Calculated properties

C3 Nb2 V3 W1 (space group R3) / PET-OMat-S (machine-learned potential) / volume 12.3 Å³ per atom
Li2TiMoO6 (space group R3) / PET-MAD-S 1.6+D3(BJ) (machine-learned potential) / volume 9.9 Å³ per atom
As2 Fe8 Pb1 Sb1 (space group I4mm) / DFT-PBEsol / volume 14.2 Å³ per atom
Al1 As2 In3 P2 (space group Pm) / DFT-PBEsol / volume 25.3 Å³ per atom
Cd2 O4 Sn1 (space group Pbam) / MACE-MPA-0 (machine-learned potential) / volume 13.2 Å³ per atom; vs experiment: volume 12.51 Å³/atom (diffraction)
As1 O8 P1 Sc2 (space group I-4m2) / DFT (r2SCAN) / volume 11.1 Å³ per atom
L11 PtCu (space group R-3m) / DFT-PBE / volume 14.0 Å³ per atom
Al2 Bi1 Ni4 Sb1 (space group Pm) / PET-OMat-S (machine-learned potential) / volume 15.3 Å³ per atom
zinc-blende GaSb / DFT (LDA) / volume 27.6 Å³ per atom
Sb4Se5S (space group Cm) / PBE+D3(BJ) / volume 25.8 Å³ per atom
Ge1 Si1 (space group Imm2) / GFN1-xTB (tight binding) / volume 23.1 Å³ per atom
Al1 In1 N3 Sc1 (space group Imm2) / MACE-MPA-0+D3(BJ) (machine-learned potential) / volume 10.8 Å³ per atom
Ge1 Ni1 Pd1 Si1 (space group P21/m) / SevenNet-0 (machine-learned potential) / volume 14.5 Å³ per atom
ellisite (Tl3AsS3) (space group R3m) / DFT-PBEsol / volume 25.7 Å³ per atom; vs experiment: volume 26.41 Å³/atom (diffraction)
Fe1 Mo2 (space group Fmmm) / DFT-PBE / volume 14.5 Å³ per atom
In4S3 (space group Pnnm) / SevenNet-0 (machine-learned potential) / volume 26.9 Å³ per atom
Al2 As1 P1 (space group P-4m2) / revPBE+D3(BJ) / volume 21.1 Å³ per atom
GeSi3 (space group R3m) / DFT-PBEsol / volume 20.8 Å³ per atom
Bi2 Te3 (space group R-3m) / DFT (LDA) / volume 32.8 Å³ per atom; vs experiment: volume 33.95 Å³/atom (diffraction)
Cu1 Fe1 O3 Sr1 (space group Amm2) / MACE-MPA-0 (machine-learned potential) / volume 14.1 Å³ per atom
O6 Sr2 Ti1 Zr1 (space group Fm-3m) / rigid-ion Morse (force field) / volume 13.1 Å³ per atom
Ge1 Sn1 Te2 (space group Cm) / DFT-PBE / volume 31.5 Å³ per atom
Ge1 Se1 Sn1 Te1 (space group Pmc21) / rev-vdW-DF2 / volume 28.0 Å³ per atom
Laves phase Mg2Cu3Si / PET-MAD-S 1.6 (machine-learned potential) / volume 14.0 Å³ per atom